With GGA-PBEsol, we obtain for rutile ZnF2 [P42/mnm] a volumetric mass density of 4.907 g/cc, a mean nearest-neighbour (NN) spacing of 2.028 Å, a cell parameter a of 4.721 Å, a c of 3.138 Å and a mean distance d_avg of the 6 nearest atoms from the Zn site of 2.039 Å. Measurements on it find a density of 4.95 g/cm³ (rutile, 296 K, X-ray density) and a = 4.705, c = 3.134 Å (diffraction).
With r2SCAN meta-GGA, we obtain for titanium niobium nitride (Ti3NbN4) [P4/mmm, #123] (+2.4% uniaxial deformation along [110]) an average volume per atom of 10.1 Å³/atom.
With HSE06 hybrid DFT, we obtain for indium scandium yttrium nitride (InScY4N6) [P-6m2, #187] a theoretical VBM–CBM gap of 1.80 eV.
With GGA-PBEsol, we obtain for TaNb3As2Bi2 [Cm, #8] (-4.5% (010) biaxial strain) a cell parameter a of 11.84 Å, a b-axis length of 3.768 Å, a c of 7.037 Å, a volumetric mass density of 11.32 g/cc, a mean nearest-neighbour (NN) spacing of 2.630 Å and a minimum distance from Ta to its nearest neighbors of 2.533 Å.
With PET-MAD-S 1.6 (machine-learned potential), we obtain for intermetallic Cu2NiSn [Pmmn, #59] (+4.5% (001) biaxial strain) an E(ε) − E(0) of 28.55 meV/atom and a direction-averaged in-plane stress σ_ip (positive for tension) of 6.944 GPa.
With GGA-PBEsol, we obtain for intermetallic TiReFeCo [P4mm, #99] (remark: doubtful: it includes the strain energy of another functional's geometry) a formation energy per atom of -0.02 eV atom⁻¹.
With GGA-PBEsol, we obtain for InGaAsP [Pmn2_1, #31] an average volume per atom of 24.0 Å³/atom.
Calculations on Sn2SbI [P-6m2] with GGA-PBEsol yield an average volume per atom of 32.7 Å³/atom.
Calculations on alpha-quartz silica with GGA-PBE yield an incompressibility of 31 GPa. When SiO2 (P3221) is measured, the bulk modulus is 36.5 GPa (quartz, isotropic polycrystalline average).
With GGA-PBEsol, we obtain for HgZn3S2Se2 [Cm] (-1.5% uniaxial strain along [100]) an average volume per atom of 22.0 Å³/atom.
With rev-vdW-DF2, we obtain for hexagonal GST (4.5 GPa) an average volume per atom of 27.6 Å³/atom.
Calculations on CuO [P4/nmm] with LDA (VWN) yield a density of electronic states g(E) within roughly 0.2 eV on either side of the Fermi level of 0.494 states/eV per atom and a mean carrier speed at the Fermi energy of 4.815 10⁵ m/s.
With GGA-PBE, we obtain for hafnium tin nitride (Hf3Sn3N8) [P-6, #174] (remark: doubtful) a harmonic mean of the directional hole effective masses of 1.228 m_e.
With HSE03, we obtain for geikielite (magnesium titanate) [R-3, #148] a theoretical minimum direct band gap of 4.979 eV. As measured, it has a band gap of 3.7 eV (geikielite).
With GGA-PBEsol, we obtain for Sb4TeSe [P-3m1] (+2.25% uniaxial strain along [0001]) (remark: doubtful) a density of electronic states g(E) within roughly 0.4 eV on either side of the Fermi level of 0.432 states/eV per atom.
With GGA-PBEsol, we obtain for ZrSe2 (zirconium diselenide) [Fm-3m, #225] (remark: without LO-TO splitting) a highest-frequency Γ mode without LO–TO splitting of 160 1/cm.